crystal	space group	case	method	remark	EA [eV]	experiment
3R-MoS2	R3m	sheet, 2 layers	DFT (LDA)	doubtful	4.47	MoS2 (P63/mmc): electron affinity = 4 eV
R-Nb2O5	C2/m	(110) surface, 11.0 Å film	HSE06@PBE	-	3.56	Nb2O5 (phase not stated): electron affinity = 4.25 eV (from conduction band minimum versus vacuum)
BiSi₂TaO₈	I4̄m2, No. 119	(100) surface plane, thickness t = 10.3 Å	HSE06@PBE	-	3.61	-
ordered Sn₀.₅Ge₀.₅O₂	Cmmm, No. 65	(010) surface plane, thickness t = 6.6 Å	DFT (PBEsol)	-	6.38	-
FeOCl-type zirconium nitride bromide	-	isolated sheet, 2-layer stack	PBE+D2	-	4.57	-
wurtzite MgO	P63mc	(10-10) surface, 8.6 Å film	DFT (LDA)	-	2.90	MgO (Fm-3m): electron affinity = 1.2 eV
monoclinic zirconia	-	(001) surface plane, thickness t = 10.6 Å	DFT (PBEsol)	-	3.28	ZrO2 (phase not stated): electron affinity = 2.5 eV
K4PtPd	R-3m	(11-20) surface, 8.0 Å film	DFT (PBEsol)	-	2.32	-
gallium phosphide	-	(110) surface plane, thickness t = 3.8 Å	DFT (LDA)	-	3.98	electron affinity = 3.74 eV ((110) face, photoemission ionisation energy less the band gap)
ordered Sc₀.₈In₀.₂N	I4/mmm, No. 139	(110) surface plane, thickness t = 4.6 Å	DFT (PBE)	-	2.73	-
In₂MoO₆	P4₂/mnm, No. 136	(001) surface plane, thickness t = 9.6 Å	DFT (r2SCAN)	-	3.15	-
carbon dioxide	P3₁21, No. 152	(0001) surface plane, thickness t = 7.7 Å	DFT (r2SCAN)	-	3.67	-
zinc-blende InP	F-43m	(110) surface, 10.5 Å film	PBE0@PBE	-	3.64	electron affinity = 4.38 eV (single crystal, (110) face, photoelectric threshold minus gap)
monoclinic sodium hydroxide	-	(010) surface plane, thickness t = 6.7 Å	HSE06@PBE	-	1.30	-
ordered ZnS₀.₅Te₀.₅	R3m, No. 160	(112̄0) surface plane, thickness t = 6.2 Å	PBE+D3	-	3.23	-
aluminum selenide	Cc, No. 9	(010) surface plane, thickness t = 6.7 Å	DFT (LDA)	-	4.05	-
SnGeSi4	Imm2	(010) surface, 18.0 Å film, hydrogen-capped	DFT (r2SCAN)	-	3.62	-
B3 aluminum phosphide	-	(110) surface plane, thickness t = 3.9 Å	hybrid DFT (HSE06)	-	3.53	-
GST124	R3m, No. 160	isolated sheet, 1-layer slab	DFT (LDA)	doubtful	4.35	-
As2Se3	R-3m	sheet, 1 layer	r2SCAN+rVV10	-	4.52	-
titanium dioxide	P3₁21, No. 152	(101̄1) surface plane, thickness t = 7.8 Å	DFT (PBE)	-	4.46	TiO2 (phase not stated): electron affinity = 4.1 eV
Sc2InAl3N6	P31m	(10-10) surface, 4.9 Å film	DFT (LDA)	-	2.97	-
W₂MoS₄Se₂	-	isolated sheet	DFT (PBEsol)	doubtful	4.06	-
ordered Hf₀.₅Zr₀.₅O₂	I4₁/a, No. 88	(110) surface plane, thickness t = 5.4 Å	HSE06@PBE	-	1.66	-
HgZnSSe	P3m1, No. 156	(112̄0) surface plane, thickness t = 6.1 Å	DFT (PBEsol)	-	4.31	-
AlSb	F-43m	(110) surface, 8.7 Å film	HSEsol	-	4.06	electron affinity = 3.6 eV ((110) face, photoelectric threshold minus the band gap)
ordered Ga₀.₂Al₀.₈As	I4̄, No. 82	(100) surface plane, thickness t = 13.5 Å	DFT (PBEsol)	-	4.39	-
WSSe	R3m, No. 160	isolated sheet, 1-layer slab	rVV10	doubtful	3.38	-
β-gallium oxide	-	(100) surface plane, thickness t = 6.1 Å	RPBE	-	4.78	electron affinity = 4 eV (single crystal, (100) face, photoemission spectroscopy)
cotunnite-type barium iodide	-	(001) surface plane, thickness t = 10.8 Å	DFT (PBE)	-	2.54	-
half-Heusler niobium iron antimonide	-	(110) surface plane, thickness t = 4.2 Å	DFT (r2SCAN)	doubtful	4.14	-
Tl2AlInSe4	I-42m	(100) surface, 4.0 Å film	rev-vdW-DF2	-	4.67	-